First-principles data

Experiment gives CdF2 (fluorite, Fm-3m) an electron affinity of 4 eV (single crystal, photoemission yield). Calculations on the (111) surface of cubic CdF2 (6.2 Å thick layer) with r²SCAN yield an E_vac − E_CBM of 4.6 eV. With PBEsol, we obtain for S substituting for N (next to 3 La and 3 Y) in LaY2N3 (space group P-3m1) (1 in 12) a ΔE_sub of -0.6 eV. Experiment gives Cu2GeSe3 (Cc) a band gap of 0.81 eV (300 K, optical absorption edge). Calculations on Cu2GeSe3 (space group Cc, No. 9) with PBEsol+D3(BJ) (remark: doubtful: the gap is so narrow that the bands may be crossed or inverted) yield a computed lowest direct band-gap energy E_dir of 0.108 eV. Experimentally, Si (Fd-3m) has a volume of 20.02 Å³/atom (diffraction). With MACE-MPA-0 (machine-learned potential), we obtain for Si a cell volume per atom of 20 Å³ per atom. With r²SCAN, we obtain for ZrSe2 (space group P2_1/c, No. 14) a formation energy from the elements of -1.5 eV atom⁻¹. Calculations on a freestanding sheet of ordered W0.5Mo0.5TeS with optB88-vdW (remark: doubtful: it includes the strain energy of another functional's geometry) yield a formation energy from the elements of -0.5 eV atom⁻¹. With SevenNet-l3i5 (machine-learned potential), we obtain for the (100) surface of LuNi2B2C (space group I4/mmm) (3.5 Å film) a surface formation energy of 1.8 J m⁻². With PBE, we obtain for BaTeS2 (space group P-42_1m, No. 113) a computed lowest direct band-gap energy E_dir of 1.207 eV. Calculations on the (010) surface of pyrite-type PdSe2 (12.5 Å thick layer) with PBE yield a DOS within ~0.2 eV of EF of 0.457 states/eV per atom. Calculations on Cd3F2BrCl3 (space group Fmm2, No. 42) with PBE yield a cell volume per atom of 29 Å³ per atom. Calculations on a freestanding sheet of CdNiCl4 (space group C2/m, No. 12) (1L nanosheet) with LDA yield a highest spin moment of any atom of 1.386 μB. Calculations on Ba2Pd4PNSb2 (space group P4mm, No. 99) with PBE (remark: doubtful) yield a DOS within ~0.4 eV of EF of 0.431 states/eV per atom. Calculations on ordered MgSi0.5Ge0.5O3 (space group Cm, No. 8) with SevenNet-l3i5 (machine-learned potential) yield a ΘD (elastic) of 639.9 K. With PBE, we obtain for the (010) surface of HfZr2CN2 (space group Imm2) (4.6 Å film) (remark: doubtful: it includes the strain energy of another functional's geometry) a surface formation energy of 1.6 J m⁻². With r2SCAN+rVV10, we obtain for the (100) surface of ZrO2 (space group P42/nmc) (9.1 Å film) an IP of 5.3 eV. Calculations on substitutional phosphorus on the carbon site (PC) (3-fold site) in WSiC2 (space group R3m, No. 160) (x_P = 25%) with r²SCAN yield a DOS within ~0.4 eV of EF of 0.468 states/eV per atom. With PBEsol, we obtain for CaAsP2 (space group C2/m, No. 12) a formation energy from the elements of -0.6 eV atom⁻¹. With HSE06, we obtain for the (10-10) surface of hexagonal Li3P (space group P63/mmc) (3.6 Å film) a computed lowest direct band-gap energy E_dir of 1.482 eV. Calculations on the (100) surface of Si2CGe (space group Pmn21) (12.4 Å film) with r²SCAN yield an E_vac − E_CBM of 4.8 eV. With revPBE, we obtain for the (110) surface of MgZnO2 (space group P4/mmm) (4.2 Å film) an IP of 4.4 eV. Calculations on β-Sn3N4 with mBJ yield an electron band mass of 0.17 m_e. Calculations on ordered Hf0.5Zr0.25Ti0.25O2 (space group C222, No. 21) with PBE yield a formation energy from the elements of -3.4 eV atom⁻¹. Calculations on VMoN2 (space group P-6m2) with PET-OMAD-S (machine-learned potential) yield a formation energy from the elements of -1.0 eV atom⁻¹. With PBE, we obtain for the (100) surface of alpha-Co2Si (4.9 Å thick layer) a DOS within ~0.2 eV of EF of 1.183 states/eV per atom, a spin polarization P close to the Fermi level of -60.13 % and a highest spin moment of any atom of 1.527 μB. With MS2, we obtain for a freestanding sheet of Zn2PBr (space group P3m1, No. 156) (4 monolayers) (remark: doubtful) an IP of 3.8 eV. With PBE, we obtain for the (11-20) surface of Ta2CSe (space group P-6m2, No. 187) (6.4 Å thick layer) a vacuum work function of 4.0 eV. With PBE, we obtain for ordered Sc0.75Ga0.25N (space group Pm, No. 6) a lattice parameter a of 4.544 angstrom, a length of lattice vector b of 3.622 angstrom and a length of lattice vector c of 6.363 angstrom. With PBEsol, we obtain for the (11-20) surface of YAlN2 (space group R-3m, No. 166) (6.4 Å thick layer) an E_vac − E_CBM of 2.0 eV. With MACE-MPA-0 (machine-learned potential), we obtain for neutral antisite germanium on the carbon sublattice (GeC) (site 2 of 2) in ordered Ge0.5Si4.5C (space group Pm, No. 6) (24-site supercell, all Δμ = 0 relative to the elemental phases) a formation energy of 0.6 eV. Calculations on the (11-20) surface of ordered Cd0.25Zn0.75O (space group P3m1, No. 156) (6.7 Å thick layer) with PBE yield a surface formation energy of 0.7 J m⁻². Calculations on BiClF2 (space group P4/mmm) with PBE (remark: doubtful: the cell and its end members may not have kept one structure) yield a ΔH_mix relative to BiF3 (Pm-3m) and BiCl3 (Pm-3m) of -1.085 meV per atom. With PBE, we obtain for YScN2 (space group P4/mmm, No. 123) a lattice parameter a of 3.349 angstrom, a length of lattice vector c of 4.722 angstrom, a mass per unit volume of 5.075 g cm⁻³, an avg. NN distance rNN of 2.361 angstrom and a closest atom–atom distance of 2.361 angstrom.